* VW2 in Fmmm, +0.8% (001) biaxial strain: r²SCAN computed band gap 0.0 eV
* beta-tridymite SiO2 in P63/mmc, +1.5% shear strain between [0001] and [1-100]: HSE06@PBE computed band gap 7.1 eV; vs experiment: unstrained SiO2 (amorphous, fused silica): band gap = 9.0 eV (298 K)
* BaCaHf2O6 in P4/mmm: HSE06 computed band gap 5.2 eV
* YScInN3 in P3m1: GW (G₀W₀@LDA) computed band gap 2.2 eV
* NbW3S7Se in Pm, +2% axial strain in the [100] direction: GFN1-xTB (tight binding) computed band gap 0.0 eV
* ScGa2AlO6 in R3: HSE06 computed band gap 5.5 eV
* LiAlTi2O6 in Pmm2: PBE computed band gap 3.0 eV
* Pt4SiGe3 in Pm: PBE computed band gap 0.0 eV
* NaLi2Bi3S6 in C2/m, +3% biaxial strain in the (010) plane: r²SCAN computed band gap 1.8 eV
* ScPb2NbO6 in Pmm2, +1.5% shear strain between [010] and [001]: PBEsol (remark: doubtful: the cells may differ in a second way, such as a distortion that only some of them made, so their differences needn't come from the stated change) computed band gap 2.4 eV; vs experiment: unstrained ScPb2NbO6 (alloy, Pm-3m): band gap = 3.2 eV (optical absorption edge)
* ScCu2GaO4 in P-3m1, -0.8% axial strain in the [0001] direction: HSE06 computed band gap 2.6 eV
* Li2CuI3 in P-3m1: HSE06 computed band gap 2.7 eV
* theta-Al2O3, under +3.38% shear between [001] and [010]: revTPSS computed band gap 4.5 eV; vs experiment: unstrained Al2O3 (θ, C2/m): band gap = 7.4 eV
* VAsO5 in P-1, +3% biaxial strain in the (001) plane: PBE+D3(BJ) computed band gap 1.3 eV
* PbBi2Se4, atomically thin sheet, uniaxial strain of +2% in the sheet plane, transverse to the shortest primitive vector: r²SCAN computed band gap 1.1 eV
* Ag4In in P-6m2, +2.4% (0001) biaxial strain: PBEsol computed band gap 0.0 eV
* InGa3O6 in Cm: PBE computed band gap 1.6 eV; vs experiment: (In0.25Ga0.75)2O3 (alloy): band gap = 4.55 eV (film)
* SrPbZr2O6 in Pmm2: PBEsol computed band gap 3.4 eV
* ScAlN2 in P3m1, at 10 GPa: GW (G₀W₀@PBEsol) computed band gap 3.2 eV
* SrAl2TiO6 in R32, P = 6 GPa: vdW-DF computed band gap 1.8 eV
* MgNd in P4/mmm, +2% biaxial strain in the (001) plane: PBEsol computed band gap 0.0 eV
* CdZn3S2Se2 in P3m1: r2SCAN+D4 computed band gap 1.2 eV
* 1T-SnSe2 in P-3m1, -3% uniaxial strain along [1-100]: GW (G₀W₀@PBE) computed band gap 0.6 eV; vs experiment: unstrained SnSe2 (P-3m1): band gap = 1.02 eV
* BaSrZr2O6 in Amm2: HSE06@PBE computed band gap 5.2 eV
* MgCd2Zn3O6 in Cm, P = 5 GPa: HSE06@PBE computed band gap 2.2 eV
* ZnTe: MS2 computed band gap 1.6 eV; vs experiment: band gap = 2.39 eV (2 K)
* NaMnBi in P4/nmm: PW91 computed band gap 0.4 eV
* trigonal Te: PBE+rVV10L (remark: doubtful: so small a gap may close between the k-points) computed band gap 0.0 eV; vs experiment: band gap = 0.34 eV (crystalline Te)
* Sb2Se3 in Pnma, -4.5% uniaxial strain along [001]: HSE06@PBE computed band gap 1.0 eV; vs experiment: unstrained Sb2Se3 (orthorhombic, Pnma): band gap = 1.2 eV
* SnGe3TeSe3 in Pm, +2.4% (001) biaxial strain: GW (G₀W₀@PBE) computed band gap 1.0 eV
* Pd2InAl3 in Fmm2: PBEsol computed band gap 0.0 eV
* Au10CdSn in C2, +1.5% (001) biaxial strain: rev-vdW-DF2 computed band gap 0.0 eV